First-principles data

DFT-PBEsol gives In₂GaP₃ (Imm2, No. 44) a computed direct band gap of 0.810 eV. PBE+D3(BJ) gives NaBH₈O₇ (P1̄, No. 2) a mean atomic volume of 8.3 Å3/atom. When NaBH8O7 (P-1) is measured, the volume is 8.69 Å³/atom (diffraction). DFT-r2SCAN predicts that Pb₃Sn (P4̄m2, No. 115) has a density of 7.625 g/cm^3, an average nearest-neighbor distance of 2.956 Å, a lattice parameter a of 4.845 Å, a c-axis lattice parameter of 6.866 Å and an average nearest-neighbor distance at the 4-coordinate Pb site of 2.978 Å. DFT-PBEsol predicts that LiAsF₆ (R3̄, No. 148) has a lowest zone-center optical phonon frequency (negative if imaginary) of 83.09 cm⁻¹, an average high-frequency dielectric constant of 2.059, a directionally averaged long-wavelength refractive index of 1.435 and a ne − no of 0.002. DFT-PBEsol predicts that C (Fd3̄m, No. 227) (-0.5% uniaxial strain along [110]) has an ε(0) of 5.9. When unstrained C (Fd-3m) is measured, the static permittivity is 5.7 (roughly). DFT-PBEsol predicts that La₃YO₆ (Cm, No. 8) (+2% biaxial strain in the (001) plane) has an E(ε) − E(0) of 8.528 meV atom⁻¹ and an average in-plane stress (σxx + σyy)/2 (tensile > 0) of 4.563 GPa. rVV10 gives AlBN2 (P-3m1) a mean atomic volume of 12.6 Å3/atom. DFT-HSE06 predicts that γ-AgI has a computed direct band gap of 2.511 eV. In experiments on AgI (F-43m), the band gap is 2.8 eV (zincblende). DFT (LDA) predicts that W₂SSe₃ (P3̄m1, No. 164) (P-3m1 order with 5% unlike pairs) (remark: doubtful: it includes the strain energy of another functional's geometry) has an E_rel (reference: P3̄m1 ordering, 20% unlike pairs) of 0.215 meV atom⁻¹. SCAN gives WMoO₆ (P4mm, No. 99) (-1.5% biaxial strain in the (001) plane) a computed direct band gap of 0.425 eV. rigid-ion Morse (force field) gives ferroelectric orthorhombic ZrO₂ a G_VRH of 154.3 GPa, a Hill-averaged Young's modulus of 391.6 GPa, a total-energy difference E − E_P21/c of -5.28 meV atom⁻¹, an isotropic Poisson ratio (VRH) of 0.269, a polycrystalline P-wave velocity of 9.040 km/s and a transverse elastic wave velocity in the polycrystal of 5.081 km/s. In experiments on ZrO2 (monoclinic, P21/c), the shear modulus is 96.3 GPa (polycrystal, 298 K). In experiments on ZrO2 (phase not stated), the Young's modulus is 210 GPa (ceramic, sintered), the Poisson's ratio is 0.31 (298 K), the longitudinal speed of sound is 7.02 km/s (ceramic, sample density 5.70 g/cm3) and the transverse speed of sound is 3660 m/s (ceramic, sample density 5.70 g/cm3). DFT-r2SCAN gives GaAlS3 (Cc) (+0.75% biaxial strain in the (001) plane) a mean atomic volume of 22.1 Å3/atom. Tersoff (force field) gives Ge₃Si₅ (Cm, No. 8) (+2% uniaxial strain along [100]) an E(ε) − E(0) of 4.174 meV atom⁻¹ and a uniaxial stress (tension positive) of 3.160 GPa. EAM (force field) predicts that TiAl₂ (Cmmm, No. 65) (remark: without LO-TO splitting) has a highest phonon wavenumber at q = 0 (without LO–TO splitting) of 399 cm⁻¹. MACE-MPA-0 (machine-learned potential) gives HfZrO₄ (R3̄m, No. 166) (at 3 GPa) a mean atomic volume of 11.0 Å3/atom. DFT-PBE gives Bi₂VPO₈ (I4̄, No. 82) a mh* (harmonic average over directions) of 1.114 m_0.